DFT results

SnC2N2O2 [P-1] by r2SCAN+rVV10 → V/N 15 A^3/atom
Ba2SbBr [P4/mmm] by SOGGA → mean density of states in a window of roughly ±0.2 eV centred on EF 0.146 states/eV per atom, Voigt–Reuss–Hill shear modulus 16.01 GPa, modulus of elasticity (Hill average) 40.48 GPa, elastic stiffness coefficient c11 45.16 GPa, elastic stiffness coefficient c12 27.89 GPa, elastic stiffness coefficient c13 5.52 GPa
MgSc2SnN4 [I-42m] by TASK → calculated band gap 3.2 eV
Ta3Nb5Mo4 [I4/mmm] by BEEF-vdW → mean density of states in a window of roughly ±0.4 eV centred on EF 0.996 states/eV per atom, enthalpy of mixing ΔH_mix from the P4/mmm end members Ta2Mo and Nb2Mo 2.386 meV per atom
SrAuZn2Sn [I4mm] by HSE06 → formation energy per atom -0.5 eV/atom
double perovskite strontium aluminum niobate, uniaxially strained by +1.5% along [111] by r²SCAN → energy difference ΔE with respect to the unstrained lattice 2.516 meV per atom, uniaxial stress (+ tensile, − compressive) 4.549 GPa
Cd4Zn4S7Se [P3m1], using the Mg4Zn4S7Se cell parameters by r2SCAN-L → calculated direct gap Eg,dir 1.202 eV
Mn4Ni4BiSb3 [P-43m] by PBEsol (remark: without LO-TO splitting) → top zone-centre optical mode 244 cm^-1
LaGaSe2 [P2_1], at a pressure of 1 GPa by PBEsol → calculated band gap 0.5 eV
In3Ga2Tl2P7 [R3m] by HSE06 → calculated band gap 0.7 eV
Na2HgTe2 [I4/mmm] by r2SCAN+D3(BJ) → formation energy per atom -0.7 eV/atom
ScRhAu2 [P4/mmm] by PBEsol (remark: without LO-TO splitting) → top zone-centre optical mode 230 cm^-1
Co2HfSi2 [I4/mmm], shear strain of +2.4% between the [100] and [001] directions by MACE-MPA-0 (machine-learned potential) → frequency of the lowest Γ-point optical mode (negative values denote imaginary frequencies) 97.88 cm^-1
Ag2SeI4 [I4/m] by EV93 (remark: doubtful) → hole eff. mass (directional harmonic avg.) 1.782 m_e
Ti2Sn3S7Se3 [P3m1] by LDA (remark: doubtful: it includes the strain energy of another functional's geometry) → formation energy per atom -0.7 eV/atom
TiNbSe4 [P-3m1] by MS-PBEl (remark: doubtful: it includes the strain energy of another functional's geometry) → formation energy per atom -0.9 eV/atom
MoPt3Al2 [P4/mmm] by HSE06 → elastic stiffness coefficient c33 329.0 GPa, elastic stiffness coefficient c44 101.0 GPa, Hill-averaged Poisson ratio 0.321, polycrystalline longitudinal sound velocity 5.117 km s⁻¹, transverse elastic wave velocity in the polycrystal 2.629 km s⁻¹, Debye temperature (elastic) 359.9 K
Ba3P2O8 [R-3m] by PET-OMAD-S (machine-learned potential) → V/N 15 A^3/atom; vs measured: volume = 14.64 Å³/atom (diffraction)
Au2HPS4 [P1] by r²SCAN → hole eff. mass (directional harmonic avg.) 1.315 m_e, Voigt–Reuss–Hill shear modulus 4.76 GPa, modulus of elasticity (Hill average) 11.48 GPa, Hill-averaged Poisson ratio 0.207, polycrystalline longitudinal sound velocity 1.640 km s⁻¹
WMoSi2 [P-6m2] by PBEsol+DMFT → calculated band gap 0.0 eV
In3GaAs2NSb [Cm] by r²SCAN → mean separation ⟨d⟩ between arsenic and its 4 closest neighbors 2.634 Å, mean separation ⟨d⟩ between nitrogen and its 4 closest neighbors 2.226 Å
CaNi3Al2 [P6/mmm] by SevenNet-l3i5 (machine-learned potential) → formation energy per atom -0.5 eV/atom
Cd2Cu2SiGe [P-6m2] by r²SCAN (remark: doubtful: it relaxed to a cell whose proportions differ from the given one's by over 8%; without LO-TO splitting) → top zone-centre optical mode 302 cm^-1
BeCd2Zn5Se8 [R3m] by r2SCAN0+SOC → calculated band gap 2.8 eV
Zr3SiC [Pm-3m] by OFR2 → V/N 18 A^3/atom
LaYSbO2 [I4mm] by MACE-MPA-0 (machine-learned potential) → frequency of the lowest Γ-point optical mode (negative values denote imaginary frequencies) 52.49 cm^-1
HfZr3N [Pm-3m] by r²SCAN → formation energy per atom -0.8 eV/atom
CsRbPtH2 [R3m] by LDA → elastic stiffness coefficient c33 29.12 GPa, elastic stiffness coefficient c44 3.83 GPa, Hill-averaged Poisson ratio 0.371, polycrystalline longitudinal sound velocity 2.163 km s⁻¹, transverse elastic wave velocity in the polycrystal 0.979 km s⁻¹, Debye temperature (elastic) 109.4 K
IrRhZnGa [F-43m] by AM05 → V/N 13 A^3/atom
Ag2ZnSiS4 [I-4], on the lattice of Ag2ZnGeS4 by r²SCAN → nearest-neighbor distance averaged over all atoms 2.288 Å, mean Si-site bond distance (CN = 4) 2.150 Å
Pb3MgSeTe3 [Amm2] by PET-OMAD-S (machine-learned potential) → bulk elastic modulus 36 GPa
Bi3GaP4 [Pm] by r²SCAN → V/N 29 A^3/atom